## C14H16N2O6 [P-1], at 2 GPa
r2SCAN+D3(BJ) results
cell length a: 3.891 Å
b-axis length: 8.496 Å
lattice constant c: 9.091 Å
ρ: 1.748 g/cm3
mean nearest-neighbor separation: 1.171 Å
minimum first-shell coordination distance d$_{min}$ of H: 1.006 Å

## massicot (OPb)
HSE06+D3 results
cell length a: 6.047 Å
b-axis length: 5.650 Å
lattice constant c: 4.702 Å
ρ: 9.228 g/cm3
mean nearest-neighbor separation: 2.220 Å
minimum first-shell coordination distance d$_{min}$ of Pb: 2.220 Å
measured: a = 5.893, b = 5.49, c = 4.753 Å (diffraction, on the paper's own axes), density = 9.4 g/cm³ (massicot, powder, pigment)

## C$_{2}$H$_{6}$Zn [P2$_{1}$/c], at 3 GPa
HSE06+D3 results
cell length a: 6.547 Å
b-axis length: 6.930 Å
lattice constant c: 7.193 Å
ρ: 2.201 g/cm3
mean nearest-neighbor separation: 1.183 Å
minimum first-shell coordination distance d$_{min}$ of H: 1.087 Å

## CuLaO$_{3}$ [R$\bar{3}$c]
r2SCAN results
cell length a: 5.493 Å
lattice constant c: 13.17 Å
ρ: 7.250 g/cm3
mean nearest-neighbor separation: 2.053 Å
minimum first-shell coordination distance d$_{min}$ of La: 2.472 Å
longest La–X distance (X = first-shell neighbor): 2.722 Å
measured: a = 5.499, c = 13.217 Å (diffraction)